Computed values

[PBE] tetragonal zirconium germanate [I4̄m2, #119]: minimum optical phonon frequency ω_min at the Γ point (imaginary modes negative) = 145.8 cm⁻¹, mean clamped-ion dielectric constant = 4.452, mean long-wavelength refractive index = 2.110, optical birefringence (extraordinary minus ordinary) = 0.021
[GLLB-SC] monoclinic Ge₂STe [Cm, #8], (001) in-plane biaxial strain of +2%: electron effective mass m* = 0.25 mₑ
[PBEsol] tetragonal CaZnO₂ [P4̄m2, #115], +1.5% equibiaxial strain in (001), other strain components zero: average nearest-neighbor distance ⟨d_NN⟩ = 2.087 angstrom, minimum first-shell distance around O = 2.025 angstrom, maximum distance from O to its first-shell neighbors = 2.270 angstrom
[PET-OMAD-S (machine-learned potential)] NaAgB2Se4 [I422]: formation energy per atom = -0.22 eV/atom
[RPBE] NaI [Fm-3m] (remark: doubtful: the reference from which the result counts may be unsound): formation energy per atom = -1.45 eV/atom [experiment: formation enthalpy = -288 kJ/mol (298 K)]
[EAM (force field)] ZrCu [Pm-3m]: atomic volume = 16.2 Å3/atom
[r²SCAN] W3TiS7Se [P3m1] (remark: doubtful: it includes the strain energy of another functional's geometry): formation energy per atom = -0.95 eV/atom
[revPBE] trigonal InBN₂ [P3m1, #156]: formation energy per atom = 0.18 eV/atom
[LAK] rhombohedral Mg₂TiGeO₆ [R3, #146]: reciprocal of the direction-averaged inverse hole effective mass = 1.645 mₑ
[AM05] monoclinic HfSi₅N₈ [Pm, #6]: calculated lowest direct bandgap = 2.891 eV
[PBE] fcc titanium: atomic volume = 17.3 Å3/atom [experiment: Ti (P63/mmc): volume = 17.66 Å³/atom (diffraction)]
[CHGNet 0.3.0 (machine-learned potential)] Ga2Al3As5 [I-4m2], -1.6% biaxial strain in the (001) plane: total energy per atom referenced to zero strain = 0.904 meV atom⁻¹, direction-averaged in-plane stress σ_ip (positive for tension) = -0.389 GPa
[HSE06@PBE] germanium monosulfide, free-standing 2D crystal, +3% equibiaxial in-plane strain: IP = 5.65 eV
[LDA] orthorhombic TaNbAsP [Imm2, #44], at 10 gigapascals: N(E) within ~0.2 eV of E_F = 0.149 states/eV per atom
[PBE] rhombohedral Al₂PSb [R3m, #160]: atomic volume = 25.2 Å3/atom
[LDA] trigonal Sn₃S₄Se₂ [P3̄m1, #164], +1.5% equibiaxial strain in (0001), other strain components zero: electron effective mass m* = 0.34 mₑ